DFT results

infinite-layer BaCuO2 by r²SCAN+U, harmonic -> lowest ω_opt(Γ) (r2SCAN+U, < 0 if imaginary) 138 1/cm, r2SCAN+U wavenumber of the highest optical mode at Γ excluding the non-analytical term 430 1/cm, min ω_ph(q) over cell-doubling q (r2SCAN+U, < 0 if imaginary) 70 1/cm, r2SCAN+U most negative phonon frequency (0 if no imaginary modes) 0 1/cm, highest lattice vibrational frequency from r2SCAN with a Hubbard U correction 521 1/cm, average vibrational frequency from r2SCAN with a Hubbard U correction 235 1/cm
Al3 C3 Lu1 (space group P63/mmc) by DFT-HSE06 -> formation energy -0.41 eV per atom
B19 MoIr by DFT-r2SCAN -> magnetic moment per atom 0.00 μ_B/atom
Ga1 O3 Pr1 (space group R-3c) by DFT-r2SCAN -> formation energy -2.90 eV per atom
Mg2 O3 V1 (space group P-3m1) by DFT-r2SCAN -> mass density 4.32 g/cm³, energy relative to competing phases 12 meV atom⁻¹, cohesive energy 5.49 eV per atom
Ca1 In2 Pd1 (112) surface (space group Cmcm) by DFT-r2SCAN -> γ_surf 0.88 J/m^2
In1 S1 (space group P63/mmc), temperature: 300, grain: 20 by r²SCAN+rVV10 -> lattice thermal conductivity along [001] at 300 K obtained by solving the BTE with r2SCAN force constants 2.14 W m-1 K-1
Cs3TaO4 (space group Pnma) by DFT-HSE06 -> average volume per atom 25.7 Å^3/atom
AgTe2 (space group Pa-3) by DFT-r2SCAN -> κ-weighted median phonon MFP (r2SCAN, BTE, 300 K) 8.7 nm, four-phonon (4ph) share of scattering among the phonons responsible for heat transport at 300 K from the Peierls–Boltzmann equation in r2SCAN 11.4 %
wolframite-type InTaO4 by r²SCAN with the gap of HSE06, with independent particles -> max. principal RI (λ = 633 nm) 2.12
delta-Ni2Al3 by DFT-r2SCAN -> r.m.s. velocity on the Fermi surface 7.95 10⁵ m/s, plasma frequency along the a axis 5.75 eV, plasma frequency ω_p along b 5.75 eV, plasma energy along the c direction 4.46 eV
Hf1 Te2 Tl1 (0001) surface (space group P-3m1) by DFT-r2SCAN -> γ_surf 0.22 J/m^2
Ga2 Ni6 Y3 (space group Im-3m) by DFT-r2SCAN -> mass density 7.27 g/cm³, energy relative to competing phases -12 meV atom⁻¹, cohesive energy 4.70 eV per atom, total DOS at the Fermi energy 0.64 per eV per atom
La3 N1 Te3 (space group Pnma) by r²SCAN, from the elastic constants -> longitudinal sound velocity v_l (polycrystalline average) 3.46 km/s, polycrystalline shear wave velocity v_s 1.90 km/s, Debye temperature (T_D) derived from the elastic tensor 198 K
o-SiP by HSE06 with spin-orbit coupling where it matters, averaged at 300 K, over all directions -> average hole effective mass (HSE06) 1.17 m0
B7 Mg1 (space group Imma) by DFT-r2SCAN -> κ-weighted median phonon MFP (r2SCAN, BTE, 300 K) 24.7 nm, mean κ_lat at 300 K with no phonon–isotope scattering (r2SCAN phonon BTE) 13.90 W m-1 K-1, four-phonon (4ph) share of scattering among the phonons responsible for heat transport at 300 K from the Peierls–Boltzmann equation in r2SCAN 6.0 %, fraction of bulk lattice thermal conductivity retained at a grain size of 50 nm at 300 K (r2SCAN) 58 %
CuAu-ordered In0.5Al0.5As by r²SCAN+rVV10 -> average volume per atom 25.2 Å^3/atom
Ag1 In1 S4 Zn2 (space group I-4), carriers: electrons by a thermal average over PBEsol's bands (fitted to HSE06's) -> HSE06 conductivity effective mass of electrons 0.198 m0
Cd2Sn2AsP3 (space group C2) by strained cells' levels (r²SCAN, without spin-orbit coupling) -> hole deformation potential Ξ_h 1.4 eV
Pd6Se (space group Pnma) by r²SCAN+rVV10 -> formation energy -0.04 eV per atom
Cu2 Fe1 Ge1 Se4 (space group Pmn21) by DFT-r2SCAN -> magnetic moment per atom 0.00 μ_B/atom
Al4 La1 Y1 (space group F-43m) by phonons alone in PBEsol, at 300 K -> 300 K mean free path of conduction electrons 3.0 nm
trirutile Cr2TeO6 by r²SCAN+U, quasi-harmonic to first order -> r2SCAN+U mean linear CTE at 300 K 4.2 ppm/°C, average linear CTE (300–1000 K, r2SCAN+U) 5.8 ppm/°C, r2SCAN+U Grüneisen parameter γ at 300 K 0.981, (∂p/∂T)_V (300 K, r2SCAN+U) 2.70 MPa/K; vs experimental value: linear thermal expansion coefficient 4.79 10⁻⁶/K (powder, 295 to 973 K, high-temperature X-ray diffraction in vacuum)
Ni1 P1 Zr2 (space group P21/m) by DFT-r2SCAN -> ω_p,mid/ω_p,max (principal values) 0.66, solar absorptivity of a planar surface 49 %, visible light transmittance of a film 10 nm thick 32 %, negative of the ratio of the real to the imaginary part of the permittivity at 633 nm 0.00, R(633 nm) 46 %, ΔR between polarizations at 633 nm 5 points